First-principles data

formula  symmetry  system  functional  remark  magnetic moment [Bohr magnetons per atom]  measured
Co5NiGe4  Pm  -  r²SCAN  -  0.5  -
stannite-type copper manganese tin sulfide  -  -  HSE  -  0.6  saturation moment per atom = 0.5875 μB (in a saturating field, 1.4 K, vibrating-sample magnetometry)
Sr2LaMn2O7  I4mm  spins alternating (110) planes  SOGGA11  -  0.0  -
Mg₂ZrMnN₄  P2/m  on the lattice of Mg2ZrTiN4  AM05  -  0.4  -
Na₃PuO₄  Fmmm  +3.6% biaxial strain in the (001) plane, other dimensions held  HSE  -  0.4  -
CoCu2Al4  R-3m  -  AM05  -  0.1  -
rhombohedral chromium trichloride  -  -  MS2  -  0.8  saturation moment per atom = 0.75 μB (rhombohedral low-temperature phase, in a saturating field, 2 K, magnetization)
ordered Hf₁.₅Ti₀.₅Cu₃  Amm2  on the lattice of Hf3TiPt6  LDA  -  0.0  -
MgCr₃VS₈  R3m  -  HSE  -  0.7  -
Co3Cu3Al2  Amm2  +0.75% biaxial strain in the (001) plane  GGA-PBEsol  doubtful  0.3  -
Fe₁₃Sn₃  Pm3̄m  -  AM05  -  1.8  -
Mg2Sc2Mn  I4/mmm  -  LDA  -  0.1  -
NiZrGeAs  P4/nmm  at 4 GPa  GGA-PBEsol  -  0.0  -
CrPt5P  P4/mmm  -  r²SCAN  -  0.5  -
Cr₄InTe₈  F4̄3m  spins parallel  MS-PBEl  -  0.9  -
Co₂Ni₂Cu₃  Imm2  at 4 GPa  optB88-vdW  -  0.6  -